| formula | space group | case | lab value | method | remark | result |
|---|---|---|---|---|---|---|
| TiO2(B) | C2/m | (100) surface plane, 17.6 Å film | TiO2 (rutile, P42/mnm): mean surface energy 2.2 J/m² (calorimetry) | rev-vdW-DF2 | doubtful: it includes the strain energy of another functional's geometry | surface energy per unit area 0.93 J/m2 |
| (11-20) HCdOCl surface | P6_3mc | 3.7 Å film | - | DFT-LDA | doubtful: it includes the strain energy of another functional's geometry | surface energy per unit area 0.47 J/m2 |
| ordered Sn0.125Ge0.875 | P-43m | neutral germanium vacancy defect (next to 4 Ge), 32-atom cell, Ge-rich | - | r2SCAN meta-GGA | doubtful: it includes the strain energy of another functional's geometry | ΔEf 2.95 eV |
| ordered W0.5Mo0.5Se2 | Pmmn | atomically thin sheet, 2 layers | W0.5Mo0.5Se2 (monolayer, P63/mmc): optical gap 1.57 eV (monolayer, 300 K, photoluminescence) | HSE06@PBE | - | computed band gap 1.75 eV |
| δ-MoN | P63mc | P substituting for N (site 2 of 2), 1 in 16 | - | DFT (PBEsol) | - | a 5.740 Å; unit-cell edge length c 5.682 Å; average bond length at the dopant site (6 nearest neighbors) 2.333 Å; volume change per atom 2.942 % |
| Au | Fm-3m | - | bulk modulus 180 GPa (fcc) | r2SCAN meta-GGA | - | bulk modulus B 155 GPa |
| ordered W0.5Mo0.5S2 | P-6m2 | neutral tungsten antisite on the molybdenum site, 24-atom cell, from the pure elements | - | PET-MAD-S 1.6+D3(BJ) (machine-learned potential) | - | ΔEf 0.18 eV |
| GeSi2 | C2/m | (001) surface, 13.5 Å film, hydrogen-capped | - | DFT (PBE) | - | ionization potential (IP) 4.47 eV |
| α-MoSi2 | I4/mmm | (001) surface, 15.6 Å film | - | DFT (PBE) | doubtful: it includes the strain energy of another functional's geometry | surface energy per unit area 2.34 J/m2 |
| ordered Ca0.5Sr0.5F2 | R-3m | neutral fluorine self-interstitial, 24-atom cell | - | DFT (PBEsol) | - | total magnetic moment per cell 1 μB; highest spin moment of any atom 0.496 μB |
| In3AlP4 | Cm | - | - | DFT (PBE) | - | E_f -0.33 eV/atom |
| Ge2SiN4 | Pm | aluminum replacing germanium (site 3 of 4), 1 in 12 | - | DFT-LDA | doubtful: it includes the strain energy of another functional's geometry | substitution energy -1.29 eV |